## Nb4Co4SiGe3 in P-43m
OFR2 results
remark: doubtful
hole effective mass mh* harmonically averaged over directions: 0.586 m0

## Mg7Au in Fm-3m, substitutional Ca impurity at the Mg site (Ca_Mg) (next to 12 Mg), substitution level 1/56
r2SCAN+rVV10 results
remark: doubtful: it includes the strain energy of another functional's geometry
energy of substitution: 0.68 eV

## AuCu5Sn6 in P-31m, (11-20) slab, 7.2 Å thick layer
r²SCAN results
N(E) within ~0.2 eV of EF: 0.520 states/eV per atom

## CoI2O6 in P21, (001) slab, 9.3 Å thick layer
GGA-PBEsol results
theoretical bandgap: 0.36 eV
lab value: bulk CoI2O6 (P21): band gap = 3.7 eV (powder, optical absorption edge)

## Cr3Rh4 in I4/mmm
r²SCAN results
V/N: 12.8 A^3/atom

## NbPdZn2, (110) thin film, ~8 Å thick, indexed on the ordered crystal's axes
r²SCAN results
theoretical bandgap: 0.00 eV

## scheelite-type barium tungstate in I41/a, substitutional Er impurity at the W site (Er_W), substitution level 1/4
GGA-PBEsol results
c: 12.29 Å
avg. dopant–NN distance (4 neighbors): 2.044 Å
change in cell volume per atom: -0.826 %

## Ti3AlC in Pm-3m
BLYP results
N(E) within ~0.4 eV of EF: 0.716 states/eV per atom

## NaLiBe2As2 in P-3m1, neutral As on the Be site (As_Be), 54-atom cell, μi = μi(pure element)
HSE results
remark: doubtful: it includes the strain energy of another functional's geometry
formation energy: 2.77 eV

## VH4O2ICl in Cm
AM05 results
remark: not the ground state
ΔEf: -1.00 eV per atom

## WCoGe2Si2 in P4/mmm, substitutional Ga impurity at the Si site (Ga_Si), Ga doping level: 25%
LAK results
N(E) within ~0.4 eV of EF: 0.214 states/eV per atom

## Rb2NiCl5 in I4mm, (100) slab, 10.5 Å thick layer
HISS results
net magnetic moment μ: 0.12 μ_B/atom

## MgH4O2At2 in C2/m, neutral At vacancy (V_At), 36-atom cell, μi = μi(pure element)
r²SCAN results
formation energy: 3.64 eV

## Sn2Ge2STe3 in Pm, neutral S on the Te site (S_Te) (next to 2 Ge and 1 Sn), supercell size: 32 atoms
HSE results
theoretical largest gap near EF: 0.867 eV
theoretical HOMO-LUMO energy gap ΔEHL: 0.867 eV

## Ga4Al2P3As3 in Pm, neutral P interstitial, 24-atom cell, from the pure elements
r2SCAN+D3(BJ) results
remark: doubtful: it includes the strain energy of another functional's geometry
formation energy: 3.24 eV

## Zr2CuZn6, (0001) film, about 11 Å thick (on the ordered crystal's own axes), with Ag for the outermost Zn
GGA-PBEsol results
N(E) within ~0.2 eV of EF: 0.667 states/eV per atom

## RbVBr3 in P63/mmc, neutral Rb vacancy, 30-atom cell
r²SCAN results
theoretical largest gap near EF: 1.426 eV
theoretical HOMO-LUMO energy gap ΔEHL: 0.000 eV

## CdZn2S2Se in Cm, neutral Se self-interstitial (Se_i), supercell size: 36 atoms
GGA-PBEsol results
theoretical largest gap near EF: 0.830 eV
theoretical HOMO-LUMO energy gap ΔEHL: 0.830 eV

## Cs2SiH6 in P-3m1, neutral Cs self-interstitial (Cs_i), 54-atom cell, μi = μi(pure element)
WC results
remark: doubtful: it includes the strain energy of another functional's geometry
formation energy: 3.28 eV

## MgHfIr2 in Fm-3m
GGA-PBEsol results
theoretical bandgap: 0.00 eV

## Ti3Cu6Al in Amm2, substitutional Co impurity at the Cu site (Co_Cu) (site 6 of 6), Co doping level: 8.33%
GAM results
N(E) within ~0.4 eV of EF: 0.695 states/eV per atom
spin polarization near the Fermi level: 5.99 %
net μ_spin per cell: 0.434 μB
highest spin magnetic moment among all atomic sites: 0.880 μB

## MgZn5S5Se in Cm, neutral S vacancy (site 4 of 5), 36-atom cell
HSE results
theoretical largest gap near EF: 2.859 eV
theoretical HOMO-LUMO energy gap ΔEHL: 2.859 eV

## Sr2Pd3AuGa4 in P-4m2, substitutional Cd impurity at the Ga site (Cd_Ga) (site 1 of 3), substitution level 1/16
r²SCAN results
N(E) within ~0.4 eV of EF: 0.465 states/eV per atom

## AgAuSn in F-43m, (110) slab, 11.3 Å thick layer
rVV10 results
remark: doubtful: it includes the strain energy of another functional's geometry
surface energy γ: 0.80 J/m²